At the r2SCAN meta-GGA level, hexagonal Pd2As shows a shear modulus μ of 16 GPa and a modulus of elasticity in tension of 45 GPa.
At the r2SCAN meta-GGA level, the (112) face of orthorhombic ScMn2 (space group Cmcm, #63) shows an E_vac − EF of 3.6 eV.
According to r2SCAN meta-GGA, trigonal Zr18Al18C29S (space group P31m, #157) (spin polarisation off) has a ρ of 5.11 g/cc, an E_coh of 6.62 eV atom⁻¹ and a D(EF) of 0.116 per eV per atom.
According to r2SCAN meta-GGA, hexagonal Sc2InSe (space group P63/mmc, #194) has a net magnetization of 0.0 Bohr magnetons per atom.
At the r2SCAN meta-GGA level, the (101) surface of PrNiBi2 (space group P4/nmm) (no spin) shows an E_vac − EF of 4.2 eV.
According to r²SCAN+rVV10, the (-111) face of triclinic CNSOF5 (space group P-1, #2) has an E_surf of 0.1 J m⁻².
According to HSEsol, wolframite-type InNbO4 has a V/N of 12 Å³ per atom. As measured, it has a volume of 11.96 Å³/atom (diffraction).
According to G0W0 with spin-orbit coupling, monoclinic Sr3B2S6 (space group C2/c, #15) has a calculated band gap of 4.2 eV.
According to r2SCAN meta-GGA, orthorhombic Mn4FeGe (space group Cmmm, #65) has a V/N of 13 Å³ per atom.
At the r2SCAN meta-GGA level, the (130) face of orthorhombic Ti3ZnO (space group Cmcm, #63) (remark: on (130), next to Ti and Zn) shows an E_ads(dissociated H2, adjacent fragments, r2SCAN) of -1.65 eV.
At the r²SCAN+rVV10 level, Nb5CuSn3 (space group P63/mcm) shows a ρ of 8.97 g/cc, an energy above the convex hull of competing phases of -1 meV/atom, an E_coh of 5.58 eV atom⁻¹ and a D(EF) of 0.49 per eV per atom.
At the r2SCAN meta-GGA level, PbTiTeO6 (space group P312) shows an E_form of -1.9 eV atom⁻¹.
According to r2SCAN meta-GGA, the (101) surface of ScIrGe (space group Pnma) has an E_vac − EF of 3.5 eV.
According to r²SCAN+rVV10, the (010) face of monoclinic Na2Lu2B2TeO10 (space group P21/c, #14) has an electron affinity χ from a semilocal functional of 2.12 eV and a VBM depth below vacuum (semi-local functional) of 5.96 eV.
At the r2SCAN meta-GGA level, the (001) surface of HfNb2B4 (space group Immm) shows an E_vac − EF of 3.9 eV.
According to r2SCAN meta-GGA, the (0001) face of hexagonal Zr2TlC (space group P63/mmc, #194) (remark: on the Zr side of (0001), nearest to Zr) has an activation barrier Ea for dissociative adsorption of H2(g) calculated with the r2SCAN functional of 0.12 eV and a r2SCAN TS energy for H2 dissociation relative to the gas-phase molecule and clean surface of 0.12 eV.